Computed values

- CaY2O2 [I4/mmm, #139]: GGA-PBEsol E_f -2.36 eV atom⁻¹
- YPdPt4Al2 [I4/mmm, #139]: r²SCAN calculated VBM–CBM gap 0.00 eV
- CsPb3Bi [I4mm]: r²SCAN+rVV10 magnetic moment per atom 0.00 μB per atom
- SrNb8O14 [Pbam, #55], temperature: 300, mass of: Sr, mass: 30.0: Boltzmann equation in r²SCAN, with Sr's mass set to 30 κl,avg (300 K, BTE, r2SCAN, mass of one element modified) 4.70 W/mK, largest principal value of the r2SCAN BTE lattice thermal conductivity tensor at room temperature with the mass of one element artificially altered 6.26 W/mK, lattice thermal conductivity along the least conductive direction at room temperature (BTE, r2SCAN, one element's atomic mass modified) 3.50 W/mK, κL,max/κL,min at room temperature (r²SCAN, BTE, mass of one element modified) 1.79, isotopically pure average lattice thermal conductivity at room temperature (r2SCAN, BTE, one element's mass changed) 4.73 W/mK, mean relative phonon linewidth at room temperature (BTE, r2SCAN, one element's mass changed) 1.67 %
- Bi3InTe6 [R3m, #160], temperature: 300, bands: hse06, doping: 19: Boltzmann transport at a constant relaxation time (r²SCAN's bands fitted to HSE06's, with spin-orbit coupling) thermoelectric power from the band structure alone for 10¹⁹ electrons/cm³ at room temperature -94 uV/K, electron conductivity effective mass at room temperature and a carrier concentration of 10¹⁹ cm⁻³ 0.17 m0, electron Fermi-surface complexity factor (carrier density 10¹⁹ cm⁻³, T = 300 K) 1.1, maximum n-type power factor at room temperature (τ = 10 fs) 1.5 μW/(cm K²), maximum n-type power factor along the best axis at room temperature (τ = 10 fs) 4.9 μW/(cm K²), thermoelectric power factor (PF) anisotropy ratio, best/worst axis, with electron doping optimized for the best axis (T = 300 K) 1.1
- Zr4SiC3 [P63/mmc, #194]: r²SCAN volume 14.7 Å³ per atom
- BaYSi4N7 [P63mc, #186]: HSE calculated VBM–CBM gap 4.25 eV [measured: optical gap = 4.9 eV (for creating an exciton, at an unstated temperature, by diffuse reflectance)]
- Cs2GeCl6 (cesium hexachlorogermanate) [Fm-3m, #225]: rev-vdW-DF2 E_f -1.60 eV atom⁻¹ [measured: formation enthalpy = -1451 kJ/mol, or -1.671 eV/atom (single crystal, 298 K)]
- CuNiF6 [R-3, #148]: r²SCAN elastic shear modulus 31 GPa, E-modulus 78 GPa
- BaMg4Si3 [P4/mmm, #123]: r²SCAN elastic shear modulus 48 GPa, E-modulus 111 GPa
- Mg3SeS2 [Cc, #9], atoms: as cut: DD-RSH-CAM calculated DD-RSH-CAM band gap 5.08 eV
- Sc3OsC4 [Immm]: r²SCAN calculated VBM–CBM gap 0.00 eV
- Pd5Se4 [P21/c, #14]: r²SCAN magnetic moment per atom 0.00 μB per atom
- Dy2HfS5 [Pnma, #62]: r²SCAN (remark: 4f moments left out) magnetic moment per atom 0.00 μB per atom
- Na2PtSe2 [Cmc21, #36]: r²SCAN+rVV10, harmonic minimum optical phonon frequency at q = 0 (r2SCAN, imaginary given as negative) 24 cm^-1, maximum Γ-point phonon frequency ω_max (r²SCAN, no non-analytic term correction) 234 cm^-1, minimum r2SCAN phonon frequency at cell-doubling zone-boundary points (negative if imaginary) 17 cm^-1, largest imaginary phonon frequency (r2SCAN, given as negative, 0 if none) 0 cm^-1, phonon cutoff frequency from r2SCAN 241 cm^-1, avg. phonon freq. (DFT, r2SCAN) 143 cm^-1
- Y2Si3 [Imm2, #44]: r²SCAN transport spin polarization (negative if minority spins dominate) 0.00 %, minimum directional plasma frequency 1.88 eV, maximum directional plasma frequency ωp,max 2.91 eV, resistivity–mean free path product 38.1 10⁻¹⁶ Ω m², ρ0λ along the optimal transport axis 28.3 10⁻¹⁶ Ω m², resistivity times electron mean free path along the axis where the product is largest 64.3 10⁻¹⁶ Ω m²
- HoCrO4 [I41/amd], (100) surface: r²SCAN work function φ 5.24 eV
- HfTaN2 [P4/mmm, #123]: r²SCAN spectral width of the hyperbolic region 0.00 eV, CIE 1976 a,b chroma 6, perceptual lightness L* 96, a* (redness/greenness) -1, CIELAB b* 5, lowest of the three principal plasma energies 9.63 eV
- beta-VTeO4: r²SCAN calculated VBM–CBM gap 1.59 eV
- kesterite-type CZTS: r²SCAN, from the elastic constants longitudinal sound velocity vl (polycrystalline average) 5.10 km s⁻¹, shear-wave speed in the polycrystal 2.64 km s⁻¹, elastic Debye temperature 321 K [measured: Debye temperature = 302 K (single crystal, calorimetric, heat capacity below 7 K)]
- Rb2AuI4 [P4/mmm, #123]: r²SCAN volume 46.8 Å³ per atom
- Cu4Mg2V6O21 [P1, #1]: r²SCAN+U with independent particles and r²SCAN+U's gap, at long wavelengths zero-frequency birefringence at the independent-particle level 0.194, n(0) (IPA) 2.17
- LiGeNbO5 [Pnma, #62]: r²SCAN+rVV10 compression modulus 109 GPa
- (22-1) Rb2Te5 surface [C2/m, #12]: r²SCAN surface energy per unit area 0.18 J m-2